According to AM05, C14 TiCr2 (P63/mmc) has a G (polycrystalline average) of 77.4 GPa, a polycrystalline Young's modulus E of 207 GPa, an orientation-averaged Poisson's ratio of 0.338, an elastic constant C11 of 339 GPa, an elastic constant C12 of 150 GPa and an elastic constant C13 of 158 GPa.

At the OFR2 level, C15 ZrCr2 shows a G (polycrystalline average) of 60.3 GPa, a polycrystalline Young's modulus E of 164 GPa, an orientation-averaged Poisson's ratio of 0.360, an elastic constant C11 of 268 GPa, an elastic constant C12 of 158 GPa and an elastic constant C13 of 158 GPa.

At the GGA-PBEsol level, titanite-type CaSi2O5 shows a G (polycrystalline average) of 71.7 GPa, a polycrystalline Young's modulus E of 189 GPa, an orientation-averaged Poisson's ratio of 0.315, an elastic constant C11 of 257 GPa, an elastic constant C12 of 88.2 GPa and an elastic constant C13 of 90.6 GPa.

Measurements on MgSiO3 (R-3) find a shear modulus of 132 GPa (ilmenite structure, 298 K, isotropic average), a Poisson's ratio of 0.24 (akimotoite), a C11 of 457 GPa (single crystal, Brillouin spectroscopy at room conditions), a C12 of 168 GPa (ilmenite structure, 298 K) and a C13 of 78 GPa (single crystal, Brillouin spectroscopy at room conditions). Measurements on MgSiO3 (phase not stated) find a Young's modulus of 90 GPa (ceramic). At the revTPSS level, akimotoite (magnesium metasilicate) (R-3) shows a G (polycrystalline average) of 127 GPa, a polycrystalline Young's modulus E of 314 GPa, an orientation-averaged Poisson's ratio of 0.240, an elastic constant C11 of 439 GPa, an elastic constant C12 of 147 GPa and an elastic constant C13 of 78.5 GPa.

When CaAl2 (Fd-3m) is measured, the Young's modulus is 85.5 GPa (nanoindentation) and the C11 is 97 GPa. According to r²SCAN, C15 CaAl2 (Fd-3m) has a G (polycrystalline average) of 45.4 GPa, a polycrystalline Young's modulus E of 109 GPa, an orientation-averaged Poisson's ratio of 0.201, an elastic constant C11 of 123 GPa, an elastic constant C12 of 29.7 GPa and an elastic constant C13 of 29.7 GPa.

Measurements on HgTe (F-43m) find a shear modulus of 14.7 GPa, a Young's modulus of 39.4 GPa (290 K, Hill average from single-crystal stiffnesses), a Poisson's ratio of 0.35 (290 K, Hill average from single-crystal stiffnesses), a C11 of 53.86 GPa (single crystal, 290 K, ultrasonic) and a C12 of 38.1 GPa (zincblende, 290 K). According to optB88-vdW, HgTe (F-43m) has a G (polycrystalline average) of 11.3 GPa, a polycrystalline Young's modulus E of 30.8 GPa, an orientation-averaged Poisson's ratio of 0.358, an elastic constant C11 of 44.3 GPa, an elastic constant C12 of 32.2 GPa and an elastic constant C13 of 32.2 GPa.

As measured, TiCo (Pm-3m) has a shear modulus of 54 GPa, a Young's modulus of 143 GPa, a C11 of 203 GPa (rectangular parallelepiped resonance) and a C12 of 129 GPa (rectangular parallelepiped resonance). At the r²SCAN level, CsCl-type TiCo shows a G (polycrystalline average) of 91.3 GPa, a polycrystalline Young's modulus E of 230 GPa, an orientation-averaged Poisson's ratio of 0.261, an elastic constant C11 of 281 GPa, an elastic constant C12 of 100 GPa and an elastic constant C13 of 100 GPa.

In the lab, ZnTe (F-43m) shows a shear modulus of 23.5 GPa, a Young's modulus of 64 GPa (zincblende, isotropic polycrystal average), a Poisson's ratio of 0.31, a C11 of 71.3 GPa (300 K) and a C12 of 40.7 GPa (300 K). At the rev-vdW-DF2 level, zinc-blende ZnTe shows a G (polycrystalline average) of 22.2 GPa, a polycrystalline Young's modulus E of 57.4 GPa, an orientation-averaged Poisson's ratio of 0.290, an elastic constant C11 of 64.7 GPa, an elastic constant C12 of 36.0 GPa and an elastic constant C13 of 36.0 GPa.

Experimentally, AgGaSe2 (I-42d) has a C11 of 80.1 GPa (inelastic neutron scattering), a C12 of 51.6 GPa (inelastic neutron scattering) and a C13 of 52.6 GPa (inelastic neutron scattering). According to DFT-LDA, chalcopyrite AgGaSe2 (I-42d) has a G (polycrystalline average) of 20.4 GPa, a polycrystalline Young's modulus E of 55.6 GPa, an orientation-averaged Poisson's ratio of 0.363, an elastic constant C11 of 87.6 GPa, an elastic constant C12 of 60.5 GPa and an elastic constant C13 of 58.3 GPa.

Experimentally, Li2O (Fm-3m) has a Young's modulus of 140 GPa (ceramic), a C11 of 202 GPa (300 K, inelastic neutron scattering) and a C12 of 21.5 GPa (300 K, inelastic neutron scattering). According to r2SCAN0, Li2O (Fm-3m) has a G (polycrystalline average) of 80.3 GPa, a polycrystalline Young's modulus E of 187 GPa, an orientation-averaged Poisson's ratio of 0.165, an elastic constant C11 of 230 GPa, an elastic constant C12 of 24.7 GPa and an elastic constant C13 of 24.7 GPa.

According to HSEsol, cubic cobalt triphosphide (Im-3) has a G (polycrystalline average) of 140 GPa, a polycrystalline Young's modulus E of 330 GPa, an orientation-averaged Poisson's ratio of 0.182, an elastic constant C11 of 372 GPa, an elastic constant C12 of 73.3 GPa and an elastic constant C13 of 73.3 GPa.

Measurements on HoVO4 (I41/amd) find a C11 of 246.4 GPa. According to vdW-DF2, zircon-type holmium orthovanadate has a G (polycrystalline average) of 50.6 GPa, a polycrystalline Young's modulus E of 134 GPa, an orientation-averaged Poisson's ratio of 0.325, an elastic constant C11 of 236 GPa, an elastic constant C12 of 44.4 GPa and an elastic constant C13 of 79.9 GPa.

Measurements on ZrB12 (Fm-3m) find a C11 of 443 GPa (low-temperature measurement) and a C12 of 129 GPa (low-temperature measurement). At the HSE06+D3 level, ZrB12 (Fm-3m) shows a G (polycrystalline average) of 229 GPa, a polycrystalline Young's modulus E of 528 GPa, an orientation-averaged Poisson's ratio of 0.155, an elastic constant C11 of 477 GPa, an elastic constant C12 of 144 GPa and an elastic constant C13 of 144 GPa.

When SnTe (Fm-3m) is measured, the shear modulus is 20.8 GPa (isotropic average of measured elastic constants), the Young's modulus is 51.2 GPa (ultrasonic pulse echo), the Poisson's ratio is 0.3 (ultrasonic pulse echo), the C11 is 109.3 GPa (298 K) and the C12 is 7.5 GPa (298 K). According to optB88-vdW, rock-salt tin telluride has a G (polycrystalline average) of 27.8 GPa, a polycrystalline Young's modulus E of 68.4 GPa, an orientation-averaged Poisson's ratio of 0.230, an elastic constant C11 of 120 GPa, an elastic constant C12 of 3.6 GPa and an elastic constant C13 of 3.6 GPa.

According to DFT-LDA, cubic Hf3N4 (I-43d) has a G (polycrystalline average) of 161 GPa, a polycrystalline Young's modulus E of 405 GPa, an orientation-averaged Poisson's ratio of 0.255, an elastic constant C11 of 501 GPa, an elastic constant C12 of 164 GPa and an elastic constant C13 of 164 GPa.

At the r2SCAN+U level, ilmenite iron(II) titanate shows a G (polycrystalline average) of 66.6 GPa, a polycrystalline Young's modulus E of 178 GPa and an orientation-averaged Poisson's ratio of 0.339.

Experiment gives CoSi (P213) a C11 of 345.3 GPa (single crystal, 300 K) and a C12 of 131.3 GPa (single crystal, 300 K). At the PBE0 level, B20 CoSi (P213) shows a G (polycrystalline average) of 110 GPa, a polycrystalline Young's modulus E of 281 GPa, an orientation-averaged Poisson's ratio of 0.279, an elastic constant C11 of 332 GPa, an elastic constant C12 of 151 GPa and an elastic constant C13 of 151 GPa.

According to r2SCAN+rVV10, ScF3 (Pm-3m) has a G (polycrystalline average) of 44.1 GPa, a polycrystalline Young's modulus E of 115 GPa, an orientation-averaged Poisson's ratio of 0.308, an elastic constant C11 of 263 GPa, an elastic constant C12 of 18.8 GPa and an elastic constant C13 of 18.8 GPa.

Experiment gives CdSnAs2 (I-42d) a Young's modulus of 75.3 GPa. At the GGA-PBEsol level, chalcopyrite cadmium tin arsenide (I-42d) shows a G (polycrystalline average) of 24.2 GPa, a polycrystalline Young's modulus E of 63.2 GPa, an orientation-averaged Poisson's ratio of 0.307, an elastic constant C11 of 75.6 GPa, an elastic constant C12 of 44.3 GPa and an elastic constant C13 of 44.4 GPa.

In the lab, Na2S (Fm-3m) shows a C11 of 81.4 GPa (antifluorite) and a C12 of 33.4 GPa (antifluorite). At the revPBE+D3 level, antifluorite sodium sulfide shows a G (polycrystalline average) of 18.7 GPa, a polycrystalline Young's modulus E of 46.8 GPa, an orientation-averaged Poisson's ratio of 0.254, an elastic constant C11 of 56.2 GPa, an elastic constant C12 of 19.5 GPa and an elastic constant C13 of 19.5 GPa.

In experiments on Ca3Al2Si3O12 (Ia-3d), the shear modulus is 108.9 GPa (grossular, garnet, single crystal, 298 K, 99 mol% grossular), the Poisson's ratio is 0.24 (grossular), the C11 is 318.9 GPa (grossular garnet, single crystal, 300 K) and the C12 is 91.2 GPa (grossular, garnet, single crystal, 298 K, 99 mol% grossular). According to MS2, grossular garnet Ca3Al2Si3O12 has a G (polycrystalline average) of 106 GPa, a polycrystalline Young's modulus E of 264 GPa, an orientation-averaged Poisson's ratio of 0.240, an elastic constant C11 of 320 GPa, an elastic constant C12 of 93.0 GPa and an elastic constant C13 of 93.0 GPa.

Experimentally, MnAl2O4 (Fd-3m) has a shear modulus of 88.7 GPa (single crystal, Brillouin scattering), a C11 of 271.3 GPa (single crystal, Brillouin scattering) and a C12 of 164.8 GPa (single crystal, Brillouin scattering). According to BLYP, manganese aluminate spinel has a G (polycrystalline average) of 77.9 GPa, a polycrystalline Young's modulus E of 203 GPa, an orientation-averaged Poisson's ratio of 0.303, an elastic constant C11 of 246 GPa, an elastic constant C12 of 135 GPa and an elastic constant C13 of 135 GPa.

Measurements on V2AlC (P63/mmc) find a shear modulus of 116 GPa, a Young's modulus of 283 GPa (211 MAX phase) and a Poisson's ratio of 0.2 (211 MAX phase). According to GGA-PBE, vanadium aluminum carbide MAX phase has a G (polycrystalline average) of 133 GPa, a polycrystalline Young's modulus E of 317 GPa, an orientation-averaged Poisson's ratio of 0.193, an elastic constant C11 of 338 GPa, an elastic constant C12 of 72.7 GPa and an elastic constant C13 of 102 GPa.

In the lab, Ca(OH)2 (P-3m1) shows a shear modulus of 20.9 GPa (single crystal, Brillouin scattering), a Young's modulus of 51.4 GPa (single crystal, Brillouin scattering), a Poisson's ratio of 0.23 (single crystal, Brillouin scattering), a C11 of 102 GPa (portlandite, single crystal, Brillouin spectroscopy), a C12 of 32.1 GPa (single crystal, Brillouin scattering) and a C13 of 8.9 GPa (single crystal, Brillouin scattering). According to r2SCANh, Ca(OH)2 (P-3m1) has a G (polycrystalline average) of 22.8 GPa, a polycrystalline Young's modulus E of 56.8 GPa, an orientation-averaged Poisson's ratio of 0.246, an elastic constant C11 of 110 GPa, an elastic constant C12 of 35.0 GPa and an elastic constant C13 of 11.4 GPa.

At the revPBE+D3 level, BaV6O11 (P63/mmc) shows a G (polycrystalline average) of 93.4 GPa, a polycrystalline Young's modulus E of 242 GPa, an orientation-averaged Poisson's ratio of 0.294, an elastic constant C11 of 344 GPa, an elastic constant C12 of 155 GPa and an elastic constant C13 of 123 GPa.

Measurements on CsBr (Pm-3m) find a shear modulus of 8.8 GPa (cubic, polycrystal, 293 K), a Young's modulus of 22.3 GPa (polycrystal, 300 K, Hill average computed from single-crystal elastic constants), a Poisson's ratio of 0.259 (polycrystal, 300 K, Hill average computed from single-crystal elastic constants), a C11 of 30.7 GPa and a C12 of 7.8 GPa (300 K). At the optB86b-vdW level, CsCl-type cesium bromide (Pm-3m) shows a G (polycrystalline average) of 10.6 GPa, a polycrystalline Young's modulus E of 26.4 GPa, an orientation-averaged Poisson's ratio of 0.241, an elastic constant C11 of 32.3 GPa, an elastic constant C12 of 9.3 GPa and an elastic constant C13 of 9.3 GPa.

In the lab, BAs (F-43m) shows a shear modulus of 128 GPa (zinc blende, single crystal, from measured elastic constants), a Young's modulus of 388 GPa (cubic, single crystal), a Poisson's ratio of 0.22 (cubic), a C11 of 291 GPa (single crystal, 295 K, picosecond interferometry) and a C12 of 79.5 GPa (zinc blende, single crystal, from C11 and literature bulk modulus). According to vdW-DF3-opt2, cubic boron arsenide (F-43m) has a G (polycrystalline average) of 126 GPa, a polycrystalline Young's modulus E of 289 GPa, an orientation-averaged Poisson's ratio of 0.142, an elastic constant C11 of 270 GPa, an elastic constant C12 of 66.7 GPa and an elastic constant C13 of 66.7 GPa.

According to AM05, orthorhombic PbAlO(BO3) (Pnma) has a G (polycrystalline average) of 45.7 GPa, a polycrystalline Young's modulus E of 114 GPa, an orientation-averaged Poisson's ratio of 0.243, an elastic constant C11 of 70.6 GPa, an elastic constant C12 of 31.7 GPa and an elastic constant C13 of 74.1 GPa.

According to vdW-DF2, orthorhombic cesium thiocyanate (Pnma) has a G (polycrystalline average) of 5.17 GPa, a polycrystalline Young's modulus E of 13.9 GPa, an orientation-averaged Poisson's ratio of 0.346, an elastic constant C11 of 21.7 GPa, an elastic constant C12 of 8.1 GPa and an elastic constant C13 of 16.3 GPa.

When Mo2N (fcc, Fm-3m) is measured, the Young's modulus is 401 GPa (film, nanoindentation). According to GGA-PBEsol, β-dimolybdenum nitride has a G (polycrystalline average) of 106 GPa, a polycrystalline Young's modulus E of 287 GPa, an orientation-averaged Poisson's ratio of 0.352, an elastic constant C11 of 604 GPa, an elastic constant C12 of 147 GPa and an elastic constant C13 of 248 GPa.

As measured, NaMgF3 (Pnma) has a shear modulus of 46.7 GPa (orthorhombic perovskite, single crystal, 298 K, isotropic average). According to r2SCANh, neighborite (sodium magnesium fluoride) has a G (polycrystalline average) of 47.8 GPa, a polycrystalline Young's modulus E of 119 GPa, an orientation-averaged Poisson's ratio of 0.248, an elastic constant C11 of 152 GPa, an elastic constant C12 of 44.4 GPa and an elastic constant C13 of 55.9 GPa.

As measured, Mn2SiO4 (Pnma) has a shear modulus of 53.1 GPa (single crystal, 295 K, Brillouin spectroscopy) and a Poisson's ratio of 0.32 (single crystal, 295 K, Brillouin spectroscopy). According to HSE, orthorhombic manganese orthosilicate (Pnma) has a G (polycrystalline average) of 51.7 GPa, a polycrystalline Young's modulus E of 136 GPa, an orientation-averaged Poisson's ratio of 0.320, an elastic constant C11 of 164 GPa, an elastic constant C12 of 89.7 GPa and an elastic constant C13 of 82.5 GPa.